First-principles data

compound  space group  system  experimental value  functional  result
triclinic ordered BaHf$_{0.5}$Zr$_{0.5}$SiO$_{5}$  #2  -  -  DFT-PBEsol  highest Γ-point phonon frequency of the simulation cell 919.4 cm⁻¹
hexagonal SrAg$_{3}$Al$_{2}$  #191  -  -  DFT-r2SCAN  highest Γ-point phonon frequency of the simulation cell 284.7 cm⁻¹
orthorhombic MoCoPt$_{2}$  #63  -  -  EAM (force field)  highest Γ-point phonon frequency of the simulation cell 224.4 cm⁻¹; mixing energy relative to MoCo$_{3}$ and MoPt$_{3}$ in the P63/mmc structure -84.42 meV/atom
hexagonal InP  #194  -  -  GFN1-xTB (tight binding)  highest Γ-point phonon frequency of the simulation cell 275.0 cm⁻¹
monoclinic Hf$_{2}$SnS$_{4}$Se$_{2}$  #8  -  -  r2SCAN+D3(BJ)  highest Γ-point phonon frequency of the simulation cell 322.1 cm⁻¹; mixing energy relative to Sn$_{3}$S$_{4}$Se$_{2}$ and Hf$_{3}$S$_{4}$Se$_{2}$ in the Cm structure 44.32 meV/atom
orthorhombic ScInO$_{3}$  #33  -  -  r2SCAN+D3(BJ)-ATM  highest Γ-point phonon frequency of the simulation cell 636.4 cm⁻¹
Co8SiGe3  Pm-3m  -  -  PET-OMat-S (machine-learned potential)  highest Γ-point phonon frequency of the simulation cell 391.7 cm⁻¹; mixing energy relative to Co$_{2}$Si and Co$_{2}$Ge in the Fm-3m structure 0.772 meV/atom
orthorhombic ordered Cs$_{0.8}$K$_{0.2}$Cl$_{0.2}$I$_{0.8}$  #71  -  -  DFT-HSE06  highest Γ-point phonon frequency of the simulation cell 123.0 cm⁻¹
Hg3STeSe  Cc  -  -  DFT (LDA)  highest Γ-point phonon frequency of the simulation cell 265.2 cm⁻¹; mixing energy relative to Hg$_{3}$SSe$_{2}$ and Hg$_{3}$STe$_{2}$ in the Cc structure 2.373 meV/atom
tetragonal BeS  #129  -  -  rVV10  highest Γ-point phonon frequency of the simulation cell 667.2 cm⁻¹
orthorhombic AgGaTeS  #24  -  -  PET-OMAD-S+D3(BJ) (machine-learned potential)  highest Γ-point phonon frequency of the simulation cell 332.2 cm⁻¹; mixing energy relative to AgGaS$_{2}$ and AgGaTe$_{2}$ in the I-42d structure 26.64 meV/atom
monoclinic ordered CuIn$_{0.5}$Ga$_{0.5}$W$_{2}$O$_{8}$  #5  -  -  DFT-HSE06  highest Γ-point phonon frequency of the simulation cell 924.1 cm⁻¹; mixing energy relative to CuInW$_{2}$O$_{8}$ and CuGaW$_{2}$O$_{8}$ in the C2/c structure 5.824 meV/atom
orthorhombic Ca$_{2}$VO$_{3}$  #71  -0.8% [010] uniaxial strain  -  DFT-PBEsol  highest Γ-point phonon frequency of the simulation cell 501.1 cm⁻¹; maximum spin magnetic moment on a single atom 2.099 μ_B; energy relative to the unstrained structure 0.677 meV/atom; uniaxial stress σ (positive in tension) -2.330 GPa
monoclinic LiAgAl$_{2}$Te$_{3}$Se  #8  -  -  DFT-HSE06  highest Γ-point phonon frequency of the simulation cell 377.1 cm⁻¹; mixing energy relative to LiAgAl$_{2}$Se$_{4}$ and LiAgAl$_{2}$Te$_{4}$ in the I-42m structure 8.537 meV/atom
orthorhombic CuCrO$_{2}$  #63  -1.5% [100] uniaxial strain  CuCrO2 (R-3m): ordered moment 2.8 μB (for Cr, give or take 0.2, the largest moment of an elliptical helix, at 5 K, by neutron diffraction, on a single crystal)  DFT-PBEsol  highest Γ-point phonon frequency of the simulation cell 718.7 cm⁻¹; maximum spin magnetic moment on a single atom 2.381 μ_B; energy relative to the unstrained structure 1.558 meV/atom; uniaxial stress σ (positive in tension) -3.196 GPa
TiGe3O8  C222  -  -  DFT-PBEsol  highest Γ-point phonon frequency of the simulation cell 808.8 cm⁻¹; mixing energy relative to TiO$_{2}$ and GeO$_{2}$ in the I41/amd structure 13.09 meV/atom
SnSe  I4/m  -  -  r2SCAN+rVV10  highest Γ-point phonon frequency of the simulation cell 204.4 cm⁻¹
orthorhombic MgLaAgGe$_{2}$  #22  -  -  SevenNet-0 (machine-learned potential)  highest Γ-point phonon frequency of the simulation cell 249.5 cm⁻¹
orthorhombic RbAsSe$_{3}$  #71  -  -  DFT-PBEsol  highest Γ-point phonon frequency of the simulation cell 318.6 cm⁻¹
monoclinic InSnI$_{2}$Br  #8  -  -  DFT-HSE06  highest Γ-point phonon frequency of the simulation cell 166.2 cm⁻¹; mixing energy relative to InSnI$_{3}$ and InSnBr$_{3}$ in the C2/m structure 3.366 meV/atom
Cu3As  Pm-3m  -  -  SOGGA11  highest Γ-point phonon frequency of the simulation cell 322.0 cm⁻¹
tetragonal MgAu$_{2}$GeS$_{4}$  #82  -  -  MACE-MPA-0 (machine-learned potential)  highest Γ-point phonon frequency of the simulation cell 304.3 cm⁻¹
monoclinic TaMo$_{5}$  #10  -  -  MACE-MPA-0 (machine-learned potential)  highest Γ-point phonon frequency of the simulation cell 247.5 cm⁻¹
NiPdCu8In2  Immm  -  -  PET-OMat-S (machine-learned potential)  highest Γ-point phonon frequency of the simulation cell 234.5 cm⁻¹